| Crystal | Space group | Case | Functional | Remark | Result | measured |
|---|---|---|---|---|---|---|
| tetragonal GeWO$_{5}$ | I4mm, no. 107 | - | revPBE | - | calculated band gap 1.96 eV | - |
| cubic LiCaAgAl | F$\bar{4}$3m, no. 216 | 10 GPa | PBEsol | - | lowest optical phonon at the zone centre (negative if imaginary) 160.1 cm⁻¹ | - |
| cubic Au | Fm$\bar{3}$m, no. 225 | - | EAM (force field) | - | longitudinal speed of sound in a polycrystal 3.255 km/s; transverse speed of sound in a polycrystal 1.197 km/s; elastic Debye temperature 157.4 K | longitudinal speed of sound 3240 m/s (293 K, hard-drawn), transverse speed of sound 1200 m/s (293 K, hard drawn), Debye temperature 165 K (fcc, 0 K, calorimetric) |
| Pt2Te3 | R-3m | +2.4% uniaxial strain along [0001] | PBE | - | density of states within about 0.2 eV of the Fermi level 0.278 states/eV per atom | - |
| orthorhombic LaZn$_{2}$ | Imma, no. 74 | -0.8% (001) biaxial strain | r2SCAN | - | lattice constant a 4.636 Å; lattice constant b 7.561 Å; lattice constant c 7.528 Å; density 6.787 g/cm³; mean distance to the nearest neighbour 2.806 Å; shortest distance from La to its first shell of neighbours 3.128 Å | LaZn2 (Imma): a = 4.677, b = 7.615, c = 7.749 Å (diffraction, on the paper's own axes) |
| ordered In$_{0.5}$Ga$_{0.5}$S | - | ultrathin sheet, uniaxial strain ε$_{xx}$ = +1%, x ∥ shortest lattice vector | PBE0@PBE | - | calculated band gap 3.29 eV | - |
| NaOH | Pbcm | - | SevenNet-l3i5 (machine-learned potential) | - | volume 10.1 Å³ per atom | NaOH (P21/m): volume 10.98 Å³/atom (diffraction) |
| Rb2ZnPtCl6 | P-3m1 | - | LDA | doubtful: a missing or small moment may come from starting with too little spin, or none | density of states within about 0.2 eV of the Fermi level 0.724 states/eV per atom | - |
| PdV2O4 | Imma | - | PBE+U | - | volume 11.9 Å³ per atom | - |
| WBiBr | P-6m2 | - | rev-vdW-DF2 | - | density of states within about 0.2 eV of the Fermi level 0.825 states/eV per atom | - |
| In2BAs3 | P3m1 | - | PBE | - | elastic Debye temperature 249.1 K | - |
| rhombohedral Ca$_{4}$PdO$_{6}$ | R$\bar{3}$c, no. 167 | -3.6% (0001) biaxial strain | HSE06@PBE | - | calculated smallest direct gap 3.554 eV | - |
| trigonal LuYO$_{3}$ | P3m1, no. 156 | -1% (0001) biaxial strain | PBE | - | energy relative to the unstrained cell 2.457 meV/atom; mean in-plane stress, positive in tension -2.943 GPa | - |
| hexagonal PtAu | P$\bar{6}$m2, no. 187 | +1.5% (0001) biaxial strain | PBE | - | mean Fermi velocity 6.702 10⁵ m/s | - |
| tetragonal EuRh$_{2}$SiP | I4/mmm, no. 139 | - | PBE+U | - | lattice constant a 4.275 Å; lattice constant c 19.08 Å | - |
| BiSbSTe$_{2}$ | - | ultrathin sheet | HSE03 | doubtful | ionization potential 6.32 eV | - |
| cubic Ti$_{3}$Fe$_{5}$ | Im$\bar{3}$m, no. 229 | - | BLYP | - | net moment 0.54 μB per atom | - |
| M'-LuTaO4 | P2/c | +1% uniaxial strain along [010] | PBEsol | - | hole mass (harmonic mean over directions) 2.067 m_e; energy relative to the unstrained cell 0.283 meV/atom; uniaxial stress, positive in tension 1.069 GPa | - |
| monoclinic ordered Hf$_{0.25}$Ti$_{0.75}$Si | Pm, no. 6 | +1% (001) biaxial strain | r2SCAN | - | density of states within about 0.2 eV of the Fermi level 0.261 states/eV per atom | - |
| rhombohedral ScGaAl$_{2}$O$_{6}$ | R3, no. 146 | - | SevenNet-l3i5 (machine-learned potential) | - | shear modulus (Hill average) 95.05 GPa; Young's modulus (Hill average) 246.1 GPa; elastic constant C11 359.9 GPa; elastic constant C12 157.5 GPa; elastic constant C13 111.2 GPa; elastic constant C33 323.8 GPa | - |
| tetragonal BaAl$_{2}$ZrO$_{6}$ | P4/mmm, no. 123 | - | PBEsol | - | lattice constant a 3.734 Å; lattice constant c 7.443 Å; density 6.057 g/cm³; mean distance to the nearest neighbour 1.994 Å | - |
| InCr$_{3}$O$_{4}$Cl$_{4}$ | - | ultrathin sheet | PBE | doubtful | ionization potential 5.74 eV | - |
| tetragonal Ta$_{2}$O$_{5}$ | I4/mmm, no. 139 | - | PET-OMAD-S+D3(BJ) (machine-learned potential) | - | volume 18.7 Å³ per atom | Ta2O5 (Pmmm): volume 12.73 Å³/atom (diffraction) |
| trigonal KTlBr$_{2}$ | P$\bar{3}$m1, no. 164 | keeping the KTlI$_{2}$ lattice | PBE | without LO-TO splitting | top optical phonon 87 cm⁻¹ | - |